Simulation summary

DSH run on In4Sn3O12 [P1] finished: calculated VBM–CBM gap = 3.5 eV [observed: In4Sn3O12 (alloy, R-3): optical gap 3.8 eV (film, UV absorption edge)]
MACE-MPA-0 (machine-learned potential) run on pyrite-type ZnO2, As substitutional on Zn, 1/16 substitution finished: substitution energy E_sub = 1.4 eV
PET-OMat-S (machine-learned potential) run on tetragonal BaRhIrSn2 [I-4m2, #119], Sr substitutional on Ba, 1/5 substitution finished: substitution energy E_sub = 0.0 eV
SCAN+rVV10 run on Hf4TiV2N7 [R3m], Nb substituting for Hf (site 4 of 4), 8.33% Nb (remark: doubtful: the cells may differ in a second way, such as a distortion that only some of them made, so their differences needn't come from the stated change) finished: DOS near EF (about ±0.4 eV) = 0.385 states/eV per atom, spin polarization near EF = 20.67 %, net spin magnetic moment per cell = 7.754 μ_B, highest spin magnetic moment among all atomic sites = 1.829 μ_B
HSE run on tetragonal BaIr2BP [I4mm, #107], neutral Ir vacancy, 25-atom simulation cell, with respect to the elemental phases (remark: doubtful: it includes the strain energy of another functional's geometry) finished: formation energy = 2.8 eV
HSEsol+SOC run on monoclinic SrReO3(100) surface [C2/m, #12], t_film = 12.3 Å finished: ionization potential (IP) = 3.9 eV
r²SCAN run on orthorhombic VPtB(001) surface [Cmcm, #63], t_film = 7.3 Å finished: DOS near EF (about ±0.2 eV) = 0.699 states/eV per atom
HSE run on powellite (CaMoO4), Ru substitutional on Mo, 1/4 substitution (remark: doubtful: it includes the strain energy of another functional's geometry) finished: substitution energy E_sub = 5.8 eV